Computed values

When Cs16NaCu15Se16 (C2/m, #12) is calculated with HSEsol, the theoretical Eg is 2.49 eV.
When Cu3SI (P21, #4) is calculated with DD-r2SCANH with spin-orbit coupling, the theoretical Eg is 1.95 eV.
When Be2Ge2SbP3 (C2, #5) is calculated with hybrid DFT (HSE06), the theoretical Eg is 1.06 eV.
We ran DFT (r2SCAN) on V5Mo4Al (P4/mmm, #123) and found that its theoretical Eg is 0.00 eV.
We ran an optimally tuned hybrid with spin-orbit coupling on ordered In0.5Al0.5Sb (P-4m2, #115) and found that its theoretical Eg is 1.09 eV.
We ran HSEsol on Sr16SnV7O32 (C2/m) and found that its theoretical Eg is 2.56 eV.
When Na2SnO3 (Cmcm) (no spin) is calculated with r2SCAN+rVV10, the theoretical Eg is 2.57 eV. When Na2SnO3 (C2/c) is measured, the band gap is 4.2 eV (powder, diffuse reflectance at room temperature).
When Sr2Ta2O7 (Cmcm, #63) is calculated with an optimally tuned hybrid with spin-orbit coupling, the theoretical Eg is 5.24 eV. When it is measured, the band gap is 4.6 eV.
When stannite Cu2ZnGeS4 (I-42m) is calculated with DD-r2SCANH with spin-orbit coupling, the theoretical Eg is 1.64 eV. Experiment gives Cu2ZnGeS4 (I-42m) a band gap of 2.25 eV (stannite, 300 K, direct).
When ErMoO4Br (P-1, #2) is calculated with DFT (r2SCAN) (remark: 4f levels left out), the theoretical Eg is 2.26 eV.
When Cu16In7Al8AsSe16S16 (P1, #1) is calculated with r2SCANh, the theoretical Eg is 1.71 eV.
We ran G0W0 with spin-orbit coupling on Cd2AuGaSe2S2 (Cm, #8) and found that its theoretical Eg is 0.57 eV.
When SrHg12Cd11O24 (C2/m, #12) is calculated with r2SCANh, the theoretical Eg is 1.92 eV.
We ran DFT (r2SCAN) on Rb6Si2O7 (P21/c, #14) and found that its theoretical Eg is 3.89 eV.
We ran HSE06+D3 on MgHgB4C16N16 (P-3m1, #164) and found that its theoretical Eg is 6.44 eV.
When VMo2O6 (P42/mnm) is calculated with DFT (r2SCAN), the theoretical Eg is 0.00 eV.
When In4As3N (P-43m, #215) is calculated with DFT (r2SCAN), the theoretical Eg is 0.00 eV.
When CdSnAsP (I212121, #24) is calculated with G0W0 with spin-orbit coupling, the theoretical Eg is 0.63 eV.
When TaMoO5 (C2/c, #15) is calculated with hybrid DFT (HSE06), the theoretical Eg is 1.82 eV.
When MgBe2P2 (P-3m1, #164) is calculated with r2SCAN+rVV10, the theoretical Eg is 1.04 eV.
We ran hybrid DFT (HSE06) on Ga8BiAs7 (F-43m) and found that its theoretical Eg is 0.53 eV.
We ran DD-RSH-CAM with spin-orbit coupling on GeSi2Se6 (Ibam, #72) and found that its theoretical Eg is 2.92 eV.
When V5Ga2B2C (R-3m, #166) is calculated with DFT (r2SCAN), the theoretical Eg is 0.00 eV.
When HfVO4 (P2/c, #13) is calculated with DFT (r2SCAN), the theoretical Eg is 0.66 eV.